1. intermetallic MgZrIrAl [No. 216]: r2SCAN+rVV10 V/N 16.4 Å^3/atom
2. ordered In0.2Al0.8Sb0.2As0.8 [No. 160]: PET-OMAD-S (machine-learned potential) polycrystalline shear modulus in the Voigt-Reuss-Hill approximation 30.86 GPa, Young's modulus (Voigt–Reuss–Hill average) 79.07 GPa, elastic constant C11 105.9 GPa, elastic constant C12 39.27 GPa, elastic constant C13 33.54 GPa, elastic constant C33 117.4 GPa
3. intermetallic Mo4Ir3Rh [No. 139]: DFT (r2SCAN) N(E) within ~0.4 eV of EF 0.564 states/eV per atom, ω_max(Γ) of the simulation cell 212.5 cm^-1, formation energy referenced to the P4/mmm phases of MoIr and MoRh -4.059 meV atom⁻¹
4. RhSn2 [Fm-3m], -1% biaxial strain in the (001) plane: DFT (r2SCAN) V/N 21.1 Å^3/atom [experiment: unstrained RhSn2 (I4/mcm): volume = 19.25 Å³/atom (diffraction)]